First-principles data

Sc2GeTe4 (space group C2/m) was studied in HSE, where its theoretical smallest direct gap equals 1.24 eV and its theoretical electronic band gap Eg with SOC included equals 0.65 eV.

Within HSE, hexagonal tungsten silicide is found to have a theoretical smallest direct gap of 1.15 eV and a theoretical electronic band gap Eg with SOC included of 0.40 eV. Measurements on WSi2 (hexagonal, P6222) find a band gap of 0.4 eV (film, resistivity vs temperature).

Within HSE, scheelite sodium rhenate(VII) is found to have a theoretical smallest direct gap of 5.41 eV, a volumetric mass density of 5.22 g/cm3 and a decomposition energy (negative if stable) of 13 meV per atom. When it is measured, the density is 5.24 g/cm³.

Nd2TeS2 (space group P-3m1, no. 164) was studied in HSE (remark: 4f levels left out), where its theoretical smallest direct gap equals 2.76 eV and its theoretical electronic band gap Eg with SOC included equals 2.27 eV.

chalcopyrite LiGaTe2 (space group I-42d) was studied in r²SCAN, where its theoretical smallest direct gap equals 2.19 eV. In experiments on it, the band gap is 2.41 eV.

Within HSE, Ag3PSe4 (space group Pmn21) is found to have a theoretical smallest direct gap of 1.58 eV.

Rb3NaMo2O8 (space group P-3m1, no. 164) was studied in HSE, where its theoretical smallest direct gap equals 6.11 eV. Measurements on it find an optical gap of 4.84 eV (UV-vis-NIR diffuse reflectance edge).

Within HSE, SrGa2Se4 (space group Cccm) is found to have a theoretical smallest direct gap of 2.88 eV.

Within HSE, Ga3AlN4 (space group Pm, no. 6) is found to have a theoretical smallest direct gap of 3.72 eV. In experiments on Ga3AlN4 (alloy, P63mc), the band gap is 3.95 eV (film, 106 nm, 300 K, spectroscopic ellipsometry).

InTeSe (space group P21/c) was studied in HSE, where its theoretical smallest direct gap equals 1.52 eV.

Within HSE, BaBi2O4 (space group C2/m, no. 12) is found to have a theoretical smallest direct gap of 3.73 eV and a theoretical electronic band gap Eg with SOC included of 3.56 eV.

Within HSE, Ga4SbAs3 (space group P-43m, no. 215) is found to have a theoretical smallest direct gap of 0.83 eV and a theoretical electronic band gap Eg with SOC included of 0.67 eV. As measured, GaAs0.75Sb0.25 (alloy, F-43m) has a band gap of 1.08 eV (film, 300 K, photoemission).

Within HSE, HfSnS3 (space group Pnma) is found to have a theoretical smallest direct gap of 1.67 eV and a theoretical electronic band gap Eg with SOC included of 1.67 eV.

Within HSE, Ba12Al14O33 (space group I-4, no. 82) is found to have a theoretical smallest direct gap of 3.27 eV and a theoretical electronic band gap Eg with SOC included of 3.26 eV.

Hg5Br2 (space group C2/c, no. 15) was studied in HSE, where its theoretical smallest direct gap equals 0.98 eV and its theoretical electronic band gap Eg with SOC included equals 1.07 eV.

MgZnSnO4 (space group P4122) was studied in HSE, where its theoretical smallest direct gap equals 4.22 eV.